Q: What does DFT (r2SCAN) give for Sr2Ge2Si in C2/c?
A: The V/N is 28 Å3/atom.

Task: estimate the r2SCAN+rVV10 result for AuScGeO₅ in P2₁2₁2₁.
Answer: V/N 11 Å3/atom

Q: What does r2SCAN+rVV10 give for Zr₂Ag₉As₅ in P2₁/m (spin polarisation off)?
A: The V/N is 18 Å3/atom.

Task: estimate the DFT (r2SCAN) result for CaCu4O3 in P-1.
Answer: V/N 13 Å3/atom

Task: estimate the r2SCAN+rVV10 result for Li4ZrO3(O2) in C2/m.
Answer: V/N 9 Å3/atom

Task: estimate the DFT (r2SCAN) result for Fe₂Al₂Si₃ in P1.
Answer: V/N 14 Å3/atom

Q: What does DFT (r2SCAN) give for Rh₂NbAl in P4/mmm?
A: The V/N is 14 Å3/atom.

Task: estimate the r2SCAN+rVV10 result for HfRuTaO7 in P21/c.
Answer: V/N 12 Å3/atom

Q: What does DFT (r2SCAN) give for ScZr3N5 in P-1?
A: The V/N is 13 Å3/atom.

Q: What does DFT (r2SCAN) give for NiAs-type VS (spin polarisation off)?
A: The V/N is 13 Å3/atom.
As measured, VS (P63/mmc) has a volume of 14.21 Å³/atom (diffraction).

Task: estimate the DFT-PBEsol result for AuIn₂Sn in P3̄m1.
Answer: V/N 25 Å3/atom

Q: What does r2SCAN+U give for monoclinic MnV₂O₆?
A: The V/N is 11 Å3/atom.
In the lab, it shows a volume of 11.39 Å³/atom (diffraction).